Task: estimate the rigid-ion Morse (force field) result for anatase-type zirconia (+1% biaxial strain in the (001) plane).
Answer: elastic strain energy 4.219 meV atom⁻¹ and half-trace of the in-plane stress tensor (compression negative) 4.696 GPa

Task: estimate the GGA-PBE result for CuBaF3 (Pm-3m).
Answer: E_form -2.52 eV atom⁻¹

Task: estimate the GGA-PBEsol result for NbWGeSi₃ (No. 38) (+1.2% biaxial strain in the (100) plane).
Answer: length of lattice vector a 4.593 Å, b lattice parameter 4.659 Å, lattice constant c 8.171 Å, ρ 8.236 g/cm^3, nearest-neighbor distance averaged over all atoms 2.659 Å and minimum distance from Nb to its nearest neighbors 2.654 Å

Q: What does r²SCAN give for strontium titanate (No. 160)?
A: The calculated minimum direct band gap is 3.171 eV.
Experimentally, SrTiO3 (cubic perovskite) has a smallest direct gap of 3.75 eV (Γ-Γ).

Task: estimate the GGA-PBEsol result for Ta₃W₃N₄ (No. 99) (+2.25% uniaxial strain along [001], other dimensions held).
Answer: density of states within about 0.2 eV of the Fermi energy 0.275 states/eV per atom, elastic strain energy 8.877 meV atom⁻¹ and uniaxial stress (tension positive) 11.42 GPa

Q: What does GGA-PBE give for rock-salt CdS (Fm-3m)?
A: The average volume per atom is 20.6 Å3/atom.
Measurements on CdS (F-43m) find a volume of 24.81 Å³/atom (diffraction).

Task: estimate the DFT-LDA result for MoFe₂B₄ (No. 71) (+1.5% biaxial strain in the (100) plane).
Answer: magnetic moment 0.20 μB per atom

Q: What does PET-OMat-S (machine-learned potential) give for PdNiGe₂ (No. 31) (-3.6% biaxial strain in the (001) plane, other dimensions held)?
A: The elastic strain energy is 39.05 meV atom⁻¹ and the half-trace of the in-plane stress tensor (compression negative) is -12.57 GPa.

Task: estimate the PET-OMAD-S (machine-learned potential) result for rock-salt GaP (Fm-3m).
Answer: Voigt–Reuss–Hill shear modulus 30.81 GPa, Hill-averaged Young's modulus 82.33 GPa, energy difference ΔE with respect to the zincblende phase 340.6 meV atom⁻¹, polycrystalline Poisson's ratio ν (Hill average) 0.336, longitudinal sound speed in the polycrystalline material 4.958 km s⁻¹ and aggregate shear-wave velocity V_S 2.464 km s⁻¹
Experimentally, GaP (F-43m) has a Poisson's ratio of 0.31 (single crystal), a longitudinal speed of sound of 6.32 km/s (298 K) and a transverse speed of sound of 3.75 km/s. Experimentally, GaP (zincblende, F-43m) has a shear modulus of 58 GPa (isotropic polycrystal average) and a Young's modulus of 142.9 GPa (isotropic polycrystal average).

Q: What does PET-OMat-S (machine-learned potential) give for K₂Hg₃Pb₂S₈ (No. 5)?
A: The frequency of the lowest Γ-point optical mode (negative values denote imaginary frequencies) is 23.86 cm^-1.

Task: estimate the GGA-PBE result for InScAl2N4 (P3m1).
Answer: ρ 4.328 g/cm^3, nearest-neighbor distance averaged over all atoms 1.961 Å, length of lattice vector a 3.333 Å, lattice constant c 10.76 Å and average of the 4 shortest interatomic distances from the Sc site 2.071 Å

Q: What does GGA-PBEsol give for Li₄Co₄PAs₃ (No. 38)?
A: The E_form is -0.57 eV atom⁻¹.

Q: What does GGA-PBEsol give for La₃YFe₄O₁₂ (No. 229)?
A: The density of states within about 0.4 eV of the Fermi energy is 0.485 states/eV per atom, the spin polarization around the Fermi energy is -65.57 % and the max. atomic spin moment m_s is 2.439 μ_B.

Q: What does GGA-PBEsol give for PtPd2Ni3Si3 (Pm) (-1% biaxial strain in the (001) plane)?
A: The calculated VBM–CBM gap is 0.00 eV.

Task: estimate the DFT-LDA result for PbHf₄C₃Ge₂ (No. 160) (at 6 GPa).
Answer: average volume per atom 17.9 Å3/atom

Task: estimate the PET-OMat-S (machine-learned potential) result for GaInAsBi (No. 156) (+2% biaxial strain in the (11-20) plane, other dimensions held).
Answer: elastic strain energy 7.080 meV atom⁻¹ and half-trace of the in-plane stress tensor (compression negative) 1.732 GPa